DFT results

VRu2Ga [Pm-3m]; MS0; ΔHf: -0.6 eV/atom
C12H6N2O2S2 [P21/c, #14], 6 GPa; rVV10 (remark: doubtful); me*: 1.40 mₑ
Ti4Ni2Si3Ge [Amm2, #38]; N12; density of states N(E) averaged over approximately EF ± 0.2 eV: 0.575 states/eV per atom
RuRhNiAg [Cmm2], on the lattice of RuRhNiCu; DFT-PBEsol; average nearest-neighbour interatomic distance: 2.431 angstrom; mean Ag-site bond distance (CN = 10): 2.627 angstrom
C24H16S2 [P21/c], at 1 GPa; rVV10; mean atomic volume: 9 Å³ per atom [expt.: C24H16S2 (P21/c) at ambient pressure: volume 10.14 Å³/atom (293 K, diffraction)]
YScIn2N4 [I-4m2, #119]; DFT-r2SCAN; ΔHf: -1.0 eV/atom
C8H7BrS2 [P-1, #2]; DFT (LDA) (remark: doubtful: it includes the strain energy of another functional's geometry); ΔHf: 0.0 eV/atom
CuZrP2 [P4/nmm, #129], 3 GPa; DFT-HSE06; calculated energy gap: 0.0 eV
In3GaAs3Sb [Amm2, #38]; DFT-r2SCAN; ΔHf: -0.3 eV/atom
TmMn2Ge2 [I4/mmm, #139], biaxial ε∥ = -3%, (110) plane; SevenNet-0 (machine-learned potential); elastic strain energy: 19.97 meV per atom; average in-plane stress (tensile positive): -6.529 GPa
Ti6Pb2O [P-3m1, #164]; PET-MAD-S 1.6 (machine-learned potential) (remark: without LO-TO splitting); top zone-centre optical mode: 463 cm-1
4Hc-TaSe2 [P63mc], -0.5% biaxial strain in the (0001) plane; DFT (LDA); density of states N(E) averaged over approximately EF ± 0.4 eV: 0.677 states/eV per atom
post-perovskite magnesium metagermanate, biaxial ε∥ = -2%, (100) plane; DFT-r2SCAN; calculated min. direct gap: 3.862 eV [expt.: unstrained MgGeO3 (Pbca): optical gap 5.68 eV (polycrystal, 295 K, diffuse reflectance)]
ordered NiSi0.25Ge0.75 [Pm, #6], biaxial ε∥ = +1.5%, (010) plane; revTPSS; density of states N(E) averaged over approximately EF ± 0.2 eV: 0.296 states/eV per atom
C16H10HgN4O2 [P-1, #2]; r2SCAN+D3(BJ); direction-averaged hole mass mh (harmonic mean): 1.742 mₑ
ordered Ba0.8Ca0.2O [I4/m, #87]; MACE-MPA-0 (machine-learned potential) (remark: without LO-TO splitting); top zone-centre optical mode: 308 cm-1